Formula  Symmetry  System  Functional  Remark  Result  experiment
Sc3C2  P-3m1  -  rev-vdW-DF2  -  lowest zone-center optical phonon frequency (negative if imaginary) 132.5 cm^-1  -
CuC2N3  Cmcm  +2% biaxial strain in the (010) plane  r2SCAN+D3(BJ)  -  average volume per atom 13.1 Å³/atom  -
Hf3Sb  Pm-3n, No. 223  lattice parameters set to Ti3Sb values  r2SCAN  -  density of states N(E) averaged over approximately E_F ± 0.2 eV 0.940 states/eV per atom  -
Zn5S4Te  R3m, No. 160  pressurized to 4.5 GPa  evGW0@PBEsol  -  computed smallest valence-to-conduction band gap at the same k-point 1.388 eV  -
NiPdSi4  P4/mmm, No. 123  -  OFR2  -  density of states N(E) averaged over approximately E_F ± 0.4 eV 0.296 states/eV per atom  -
K4BaSnSe2Te2  Pm, No. 6  -  PET-OMat-S+D3(BJ) (machine-learned potential)  without LO-TO splitting  highest Γ-point phonon frequency 224 cm^-1  -
Hf2Mo2C3  I4/mmm, No. 139  -  HSE06  -  computed band gap 0.00 eV  -
Cs4AuBr3  Cmmm  -  PBEsol  -  S-wave velocity of the polycrystalline material 1.119 km/s; θ_D from elastic constants 103.6 K  -
PbCd2SeTe2  Cm, No. 8  uniaxial strain ∥ [010]: +1.5%, transverse dimensions constant  r2SCAN  -  lowest zone-center optical phonon frequency (negative if imaginary) 25.20 cm^-1; average high-frequency dielectric constant 7.441; zero-frequency electronic refractive index (directional average) 2.728  -
Ni2In3  P-3m1, No. 164  ε_biax = +1% in the (11-20) plane  PBEsol  -  average volume per atom 17.5 Å³/atom  unstrained Ni2In3 (P-3m1): volume 17.65 Å³/atom (diffraction)
CsKS2  Imm2, No. 44  -  HSE06  -  computed band gap 2.82 eV  -
Pb2GaNbO6  P4/mmm, No. 123  -  r2SCAN+rVV10  doubtful  effective mass of electrons 0.44 m_0  -
Mg6CdO7  Immm, No. 71  -  PBEsol  -  computed smallest valence-to-conduction band gap at the same k-point 2.985 eV  -
MoP2  Cmc21  -0.5% uniaxial strain along [100]  LDA  -  computed band gap 0.00 eV  unstrained MoP2 (orthorhombic Cmc21): band gap 0 eV (metallic, no gap)
CrNiP  P-62m, No. 189  -  PBEsol  -  average volume per atom 10.9 Å³/atom  -
SiGe  P3m1  at 4.5 GPa  B3LYP  -  average volume per atom 21.0 Å³/atom  -